We ran PBEsol on KLaHf2O6 [P4/mmm] (remark: without LO-TO splitting) and found that its highest zone-center phonon is 785 cm-1.
We ran PBE on Dy3Co9Al3Si2 [P-62m] and found that its formation energy is -0.41 eV/atom.
When cadmium(II) fluoride (CdF2) [Pbcn] is calculated with PBE, the volume is 15.7 Å³/atom. In the lab, CdF2 (Fm-3m) shows a volume of 13.03 Å³/atom (diffraction).
When FeCoB2 [P2_1/m] (+1.5% [010] uniaxial strain) is calculated with PBE, the lattice constant a is 3.944 Å, the lattice constant b is 3.054 Å, the lattice constant c is 5.236 Å, the density is 7.184 g/cm³, the mean distance to the nearest neighbour is 1.962 Å and the shortest distance from B to its first shell of neighbours is 1.826 Å.
When indium(III) phosphide (InP) (+1.5% [110] uniaxial strain) is calculated with r2SCAN, the electron effective mass is 0.07 m_e. Measurements on unstrained InP (zincblende, F-43m) find an electron mass of 0.077 m_e (300 K).
When Pd3NiSi4 [R3] is calculated with MACE-MPA-0 (machine-learned potential), the elastic constant C44 is 30.62 GPa.
When cubic CaMoO3 (at 12 GPa) is calculated with PBEsol, the volume is 11.4 Å³/atom. In experiments on CaMoO3 (Pnma) at ambient pressure, the volume is 11.84 Å³/atom (diffraction).
We ran CHGNet 0.3.0 (machine-learned potential) on In3GaN4 [Pm] and found that its lowest optical phonon at the zone centre (negative if imaginary) is 71.91 cm⁻¹.